Calculated properties

Formula, Space group, System, Method, Remark, Result, experiment
SrSnZnSb₂, No. 36, -, optB88-vdW, doubtful: it includes the strain energy of another functional's geometry, formation enthalpy -0.42 eV atom⁻¹, -
Sr₂AlVO₆, No. 225, -, DFT-PBEsol, doubtful, reciprocal of the direction-averaged inverse hole effective mass 1.088 m0, -
Cs₂GeCl₅I, No. 107, "biaxial ε∥ = +0.75%, (110) plane", BEEF-vdW, -, "elastic strain energy 0.076 meV atom⁻¹; average in-plane normal stress (+ tensile, − compressive) 0.099 GPa", -
TaNbRh₂In, No. 63, -, r²SCAN+rVV10, -, D(E) averaged from about 0.4 eV below to about 0.4 eV above EF 0.721 states/eV per atom, -
CuAlS2, P-4m2, -, PET-OMAD-S (machine-learned potential), -, average volume per atom 18.0 Å^3/atom, CuAlS2 (I-42d): volume = 18.38 Å³/atom (diffraction)
ordered Cs₀.₅Rb₀.₅LiTe, No. 99, -, DFT (r2SCAN), -, "crystallographic density Dx 3.933 g/cm3; ⟨dNN⟩ 3.173 Å; unit-cell parameter a 5.011 Å; c-axis lattice parameter 8.196 Å; ⟨dNN⟩ (Te site, 4-fold coordination) 2.904 Å", -
TiGeO₄, No. 65, at 15 GPa, hybrid DFT (HSE06), -, theoretical minimum vertical band gap 3.013 eV, -
Tl₇InS₄, No. 156, -, MS2, doubtful: it includes the strain energy of another functional's geometry, formation energy referenced to the P3̄m1 phases of In₂S and Tl₂S -2.516 meV atom⁻¹, -